Formula, Symmetry, Case, Method, Formation energy from the elements [eV per atom], lab value
trigonal Be4AlC2N, P3m1, -, r2SCAN+rVV10, -0.57, -
Cu2O, C2/m, -, r2SCAN+U, -0.53, "Cu2O (Pn-3m): formation enthalpy -170 kJ/mol, or -0.59 eV/atom (298 K, NIST-JANAF thermochemical tables)"
orthorhombic Y2HfS5, Pbam, -, DFT-r2SCAN, -2.13, -
Li2ZnGe5, I-42d, -, r2SCAN+rVV10, -0.15, -
monoclinic calcium iridate, P2_1/c, non-spin-polarized, DFT-r2SCAN, -1.84, -
SrMg2Cl6, P-31m, -, DFT-r2SCAN, -2.38, -
hexagonal MgZn2O3, P6_3mc, -, DFT-r2SCAN, -2.05, -
tetragonal CoGe2O6, P4_2/mnm, -, r2SCAN+U, -1.55, -
monoclinic MgSc4HfN6, C2/m, -, DFT-r2SCAN, -2.02, -
trigonal nickelous nitrate, P3_221, -, r2SCAN+U+rVV10, -0.51, "Ni(NO3)2 (phase not stated): formation enthalpy -99.2 kcal/mol, or -0.478 eV/atom (298 K)"
orthorhombic BiCu3S3, P2_12_12_1, -, DFT-r2SCAN, -0.29, "formation enthalpy -209.9 kJ/mol (powder, 298 K, EMF with solid electrolyte)"
tetragonal Pd2AuAl, P4/mmm, -, DFT-r2SCAN, -0.64, -